Calculated properties

Cs2Cu2TiS4 [P4_2/mcm, tetragonal] was studied in PBE, where its formation energy equals -1.08 eV per atom.
ScGaO3 [P6_3/mmc, hexagonal] was studied in HSE06, where its formation energy equals -2.83 eV per atom.
Rb2BaCrI6 [P2_1, monoclinic] was studied in r²SCAN+rVV10, where its largest atomic moment equals 3.71 μB, its magnetisation equals 0.00 T and its lead of parallel spins over the best other order equals -3 meV per magnetic atom.
Ca5Rh9Si4 [R-3m] was studied in r2SCAN, where its volume equals 16.8 Å³ per atom.
Within HSE06, InAl4As5 [Cc, monoclinic] is found to have a calculated least direct gap of 2.27 eV.
Within r²SCAN+rVV10, CsTmZnTe3 [Cmcm, orthorhombic] (remark: 4f levels left out) is found to have a calculated least direct gap of 1.71 eV.
LiNb3Br4 [P-1, triclinic] was studied in HSE06, where its calculated band gap equals 1.85 eV.
Tl2Hg3Te4 [P4_2/nnm, tetragonal] was studied in r²SCAN+rVV10, where its formation energy equals -0.13 eV per atom.
AgCrSe2 [R3m, rhombohedral] was studied in PBE, where its volume equals 21.4 Å³ per atom. In experiments on AgCrSe2 (R3m), the volume is 20.74 Å³/atom (300 K, diffraction).
Within PBE, Ta4Cu3Be2Al3 [Amm2, orthorhombic] is found to have a formation energy of -0.24 eV per atom.
TlIF4 [I4/mcm, tetragonal] was studied in r2SCAN, where its calculated band gap equals 3.35 eV.
SrPbF4 [P4/mmm] was studied in r2SCAN, where its formation energy equals -3.40 eV per atom.
Within r²SCAN+U, MnCrVO6 [P-1, triclinic] is found to have a lead of parallel spins over the best other order of -1 meV per magnetic atom.
Within r²SCAN+rVV10, SnPSeS2 [Pc] is found to have a density of 4.00 g/cm³, an energy above competing phases of 4 meV/atom and a cohesive energy of 3.56 eV/atom.
Cr3GeC [Cmcm] (no spin) was studied in r2SCAN, where its volume equals 11.0 Å³ per atom.
CsAuO2 [C2/c, monoclinic] was studied in r²SCANh, where its volume equals 24.9 Å³ per atom.
Y3Sn2Si [C2/m] was studied in r2SCAN, where its magnetic moment equals 0.00 μB per atom.
chalcopyrite AgGaTe2 was studied in HSE06, where its magnetic moment equals 0.00 μB per atom.
Within r²SCAN+D3, NSO3F3 [P1, triclinic] is found to have a volume of 13.1 Å³ per atom.
LiBO2 [P2_1, monoclinic] was studied in r²SCANh, where its calculated least direct gap equals 6.95 eV, its density equals 2.22 g/cm³ and its energy above competing phases equals 26 meV/atom. When LiBO2 (P21/c) is measured, the optical gap is 7.56 eV (vacuum-UV transmission cutoff). When LiBO2 (phase not stated) is measured, the density is 2.18 g/cm³ (298 K, monoclinic).
Within r²SCAN+rVV10, PdS [P4/mmm] is found to have a volume of 23.6 Å³ per atom. In the lab, PdS (P42/m) shows a volume of 17.08 Å³/atom (diffraction).
Within PBE, LiTl2TaS4 [Ama2, orthorhombic] is found to have a volume of 26.9 Å³ per atom.
Within r2SCAN, KFe(OH)F3 [Pnma, orthorhombic] is found to have a density of 3.06 g/cm³, an energy above competing phases of 37 meV/atom and a cohesive energy of 4.21 eV/atom.
Within PBE, HoTm3O6 [R-3] (remark: 4f moments left out) is found to have a magnetic moment of 0.00 μB per atom.